Computed values

GeO2 [P21/c] by DFT (r2SCAN) (remark: without LO-TO splitting) => highest zone-center phonon 956 cm⁻¹; vs measured: GeO2 (rutile, P42/mnm): highest zone-centre phonon 870 cm⁻¹ (single crystal, B2g, Raman)
CsK4CuO2Se [P4/mmm] by mBEEF => formation energy -1.23 eV per atom
Sn5Se3Te2 [C2/m], on the lattice of Pb5Se3Te2 by HISS+SOC => calculated smallest direct gap 0.252 eV
BaCaBiF [P4/nmm] by WC => volume 29.6 Å³ per atom
GaB2P2Sb [P3m1] by hybrid DFT (HSE06) (remark: doubtful: it includes the strain energy of another functional's geometry) => formation energy -0.01 eV per atom
Pd4Se [P-421c], +2.4% uniaxial strain along [001] by PET-OMAD-S (machine-learned potential) => lowest optical phonon at the zone centre (negative if imaginary) 58.54 cm⁻¹
LiRhS2 [P-3m1] by AM05 => electron effective mass 0.60 electron masses
ZrMo2N3 [P4/mmm] by vdW-DF3-opt1 => density of states within about 0.4 eV of the Fermi level 0.651 states/eV per atom
SiGe5O12 [P1] by DFT (r2SCAN) => volume 13.2 Å³ per atom
RbYS2 [P-3m1] by hybrid DFT (HSE06) => calculated band gap 3.43 eV; vs measured: RbYS2 (R-3m): optical gap 4.04 eV (at room temperature, from photoluminescence excitation spectra, on an Eu-doped single crystal)
MgZn2O3 [P-3m1] by optB86b-vdW => volume 9.8 Å³ per atom
LiBeAs [P-6m2] by DFT (r2SCAN) => density 3.530 g/cm³, mean distance to the nearest neighbour 2.454 Å, lattice constant a 3.971 Å, lattice constant c 3.131 Å, mean distance from the Be site to its 12 nearest neighbours 2.776 Å; vs measured: LiBeAs (ZrSiS type, P4/nmm): density 3.41 g/cm³ (single crystal)
zinc blende SiGe [F-43m], +3.6% uniaxial strain along [001] by MS2 => volume 21.8 Å³ per atom
CdZn3O4 [P-43m] by DFT (PBEsol) => Poisson's ratio (Hill average) 0.392, longitudinal speed of sound in a polycrystal 5.371 km/s, transverse speed of sound in a polycrystal 2.267 km/s, elastic Debye temperature 326.8 K
SrLaNb2O6 [I-42m] by r2SCAN+rVV10 => formation energy -3.12 eV per atom
Cd2BeSSe2 [P3m1] by MACE-MPA-0 (machine-learned potential) => elastic constant C44 10.53 GPa, Poisson's ratio (Hill average) 0.358, longitudinal speed of sound in a polycrystal 3.883 km/s, transverse speed of sound in a polycrystal 1.824 km/s, elastic Debye temperature 211.1 K
SrN3Cl [P2_1/m] by BEEF-vdW => formation energy -0.95 eV per atom
Rh3Zn [Pm-3m] by DFT (LDA) => formation energy -0.09 eV per atom
Cd2Zn [C2/m], on the lattice of Au2Zn by DFT (PBEsol) => density of states within about 0.2 eV of the Fermi level 0.296 states/eV per atom, mean Fermi velocity 13.15 10⁵ m/s
MgNiO2 [Pmmm], -3% uniaxial strain along [001] by DD-RSH-CAM => largest spin moment on one atom 1.806 μB
Ni2AgAl3 [Cmmm] by optB86b-vdW => formation energy -0.41 eV per atom
Ba2SrO3 [P-3m1] by DFT (PBEsol) => elastic constant C13 55.94 GPa, elastic constant C33 139.0 GPa, elastic constant C44 46.02 GPa, Poisson's ratio (Hill average) 0.278, longitudinal speed of sound in a polycrystal 4.860 km/s, transverse speed of sound in a polycrystal 2.694 km/s
Au3O2 [R-3m] by DFT (LDA) => volume 15.5 Å³ per atom
Mg4HgO5 [I4/m] by hybrid DFT (HSE06) => calculated smallest direct gap 3.522 eV
CuAl3As2S2 [P-4m2] by DFT (LDA) => volume 19.9 Å³ per atom
cubic antiperovskite Ca3SnO, +0.75% biaxial strain in the (111) plane by DFT (PBEsol) => lowest optical phonon at the zone centre (negative if imaginary) 111.0 cm⁻¹
YSc2AlN4 [R3m] by DFT (r2SCAN) (remark: without LO-TO splitting) => highest zone-center phonon 688 cm⁻¹
GaAl4P3As2 [R3m] by DFT (PBEsol) => lowest optical phonon at the zone centre (negative if imaginary) 53.14 cm⁻¹
TiPt2In [P4/mmm], on the lattice of ScPt2In by DFT (r2SCAN) => lowest optical phonon at the zone centre (negative if imaginary) 67.40 cm⁻¹
KMgPCl6 [P312], +3.6% biaxial strain in the (10-10) plane by DFT (r2SCAN) => volume 28.6 Å³ per atom
CaCo2SiP [I4mm] by DFT (PBEsol) => lowest optical phonon at the zone centre (negative if imaginary) 213.9 cm⁻¹, resistivity from phonons at 300 K (in the basal plane) 20.93 μΩ cm, resistivity from phonons at 300 K (along c) 16.43 μΩ cm, electron-phonon coupling constant λ 0.222, electrons' mean free path at 300 K 7.784 nm
α-SnS, at 4.5 GPa by WC => calculated smallest direct gap 0.648 eV; vs measured: SnS (orthorhombic, Pnma) at ambient pressure: smallest direct gap 1.3 eV (bulk)